Computed values

At the phonons alone in r²SCAN, at 300 K level, Zr4N5 (C2/m, No. 12) shows a r2SCAN electron mean free path at 300 K of 3.8 nm. At the r²SCAN's bands fitted to HSE06's (with spin-orbit coupling) level, indium(III) selenide (In2Se3) (Cc, No. 9) (temperature: 600, bands: hse06, carriers: holes, doping: 19) shows an E_g used (HSE06+SOC) of 1.43 eV. At the r2SCAN level, cubic SrVO3 (211) (Pm-3m, No. 221) shows a surface formation energy of 1.02 J/m². At the r2SCAN level, Y12MgNi6 (Im-3) shows a D_calc of 5.12 g/cm3, an energy relative to competing phases of 6 meV/atom, a crystal binding energy relative to isolated atoms of 4.41 eV/atom and an electronic density of states at the Fermi level N(E_F) of 1.20 per eV per atom. According to derived from AMSET without the carriers' screening of phonons (r²SCAN's bands fitted to HSE06's, with spin-orbit coupling), and from the phonons' Boltzmann equation (r²SCAN+rVV10), HgCd2Te3 (Cmc2_1, No. 36) has a ZT_max (n-type, T = 600 K, κ_ph scaled from 300 K) of 0.452. At the r2SCAN level, double perovskite Sr2InTaO6 shows a ΔE_f of -2.98 eV/atom. At the r²SCAN+rVV10 level, MgSb4Se7 (10-2) (C2/m, No. 12) (remark: may be polar) shows a surface formation energy of 0.43 J/m². According to HSE06, ZnIn2SnP4 (I-42m, No. 121) has a calculated minimum vertical gap between the valence and conduction bands of 1.52 eV and a calculated band gap with SOC of 1.49 eV. According to r²SCAN+rVV10, BiPt2Te3 (P-3m1, No. 164) has a D_calc of 10.71 g/cm3, an energy relative to competing phases of 4 meV/atom, a crystal binding energy relative to isolated atoms of 4.11 eV/atom and an electronic density of states at the Fermi level N(E_F) of 0.402 per eV per atom. At the r2SCAN level, stannite Cu2ZnSiTe4 (I-42m, No. 121) shows a κ_L along a at 300 K (BTE, r2SCAN) of 9.29 W m⁻¹ K⁻¹, a lattice thermal cond. κ_latt ∥ b (T = 300 K, r2SCAN, Boltzmann eq.) of 9.29 W m⁻¹ K⁻¹, a lattice thermal conductivity along the c axis at 300 K (BTE, r2SCAN) of 7.32 W m⁻¹ K⁻¹, a mean free path above which phonons carry half of the heat at 300 K (Boltzmann transport, r²SCAN) of 145.7 nm, an average lattice thermal conductivity κ_L at 300 K without isotope scattering (Boltzmann transport equation, r2SCAN) of 8.86 W m⁻¹ K⁻¹ and a r2SCAN BTE 4ph share of heat-carrying phonon scattering at T = 300 K of 15.0 %. At the r²SCAN+rVV10 level, Ag2HgI4 (P-42m) (remark: without LO-TO splitting) shows a highest phonon wavenumber at q = 0 (without LO–TO splitting) of 125 cm-1. Experimentally, HoSe (Fm-3m) has a volume of 22.74 Å³/atom (diffraction). According to r2SCAN, B1 holmium monoselenide has a V/N of 23.2 Å³ per atom. At the r2SCAN level, Mg2Pd5Sb (Pbam, No. 55) shows a V/N of 15.9 Å³ per atom. At the r²SCANh level, Zn3SeS2 (Cc, No. 9) (remark: without LO-TO splitting) shows a highest phonon wavenumber at q = 0 (without LO–TO splitting) of 329 cm-1. According to r²SCAN0, NaBa4Al2B8O18Br3 (P4_2nm, No. 102) has a high-frequency dielectric constant of 2.76, a minimum optical phonon frequency at q = 0 of 13 cm-1 and a max. Gamma-point phonon frequency (incl. LO/TO splitting) of 1488 cm-1. At the HSE06 level, TlLaTiO4 (P4/nmm, No. 129) shows a calculated minimum vertical gap between the valence and conduction bands of 3.57 eV. At the HSEsol level, Rb2Sb4S7 (P2_1/c, No. 14) shows a total magnetic moment per atom of 0.00 Bohr magnetons per atom. According to r2SCAN, Hf2ZrN (Cmmm, No. 65) (without spin polarization) has a V/N of 17.6 Å³ per atom. According to r²SCAN+rVV10, MgTiIn2 (P4/mmm) has a hyperbolic bandwidth of 0.07 eV, a chroma in the L*a*b* color space of 3, a lightness L* of 78, a red–green coordinate a* of -3, a CIE b* of -1 and a minimum principal-axis plasma energy ħω_p,min of 2.42 eV. According to anisotropic Eliashberg theory in r²SCAN, LaAl4 (I4/mmm, No. 139) has a r2SCAN superconducting critical temperature from the anisotropic Eliashberg equations with any spin–orbit coupling (SOC) correction applied of 1.4 K. According to r²SCAN+U, InMo4O6 (P4/mbm, No. 127) has a maximum local moment m_max of 1.33 μB, a magnetization of 0.00 T and a magnitude of the spin polarization at the Fermi level of 0.00 %. At the r2SCAN level, LaRhF6 (01-15) (R-3, No. 148) (remark: may be polar) shows a surface formation energy of 0.84 J/m². When Ca2SiO4 (Pnma) is measured, the density is 2.97 g/cm³ (γ (olivine structure), 293 K). According to r2SCAN, gamma-Ca2SiO4 (Pnma) has a D_calc of 2.98 g/cm3, an energy relative to competing phases of -24 meV/atom and a crystal binding energy relative to isolated atoms of 6.21 eV/atom. According to r2SCAN, Mn2Al (I4/mmm, No. 139) has a total magnetic moment per atom of 0.00 Bohr magnetons per atom. As measured, GaCl2 (Pnna) has a volume of 27.92 Å³/atom (diffraction). At the HSE06 level, gallium dichloride (GaCl2) (Pnna, No. 52) shows a V/N of 30.7 Å³ per atom. At the r²SCAN+rVV10 level, LaSc3Te6 (P2_1/m, No. 11) shows a calculated band-gap energy of 0.22 eV. According to r2SCAN, V5AlC2 (013) (Immm, No. 71) has a WF of 3.90 eV. When ZnSnSb2 (I-42d) is measured, the density is 5.752 g/cm³ (chalcopyrite, X-ray). According to r²SCAN+rVV10, zinc tin antimonide (ZnSnSb2) (I-42d, No. 122) has a D_calc of 5.72 g/cm3, an energy relative to competing phases of -41 meV/atom and a crystal binding energy relative to isolated atoms of 2.77 eV/atom. At the r2SCAN level, Ag3P11 (Cm, No. 8) shows a maximum directional lattice thermal conductivity at 300 K from the Boltzmann transport equation with r2SCAN of 2.25 W m⁻¹ K⁻¹. According to r2SCAN, LaHf3N4 (P6_3/mmc, No. 194) has a root mean square Fermi velocity of 6.51 10⁵ m/s, a plasma energy along the a direction of 4.75 eV, a ħω_p,b of 4.75 eV and an unscreened plasma frequency along c of 5.74 eV. At the r²SCAN+rVV10 level, NaCl-type protactinium monocarbide shows a ratio of the second-largest to the largest principal plasma energy of 1, a planar-surface α_s of 50 %, a visible light transmittance of a film 200 nm thick of 0.00 %, a plasmonic FOM (−Re ε/Im ε) at 555 nm of 0.00, a R at 555 nm of 37 % and a 555 nm reflectivity contrast between light polarizations of 0 points. According to PBEsol, Ba3Pd4As4 (C2/m, No. 12) has a square-wire resistivity ρ (w = 8 nm, T = 300 K) of 98.9 micro-ohm cm.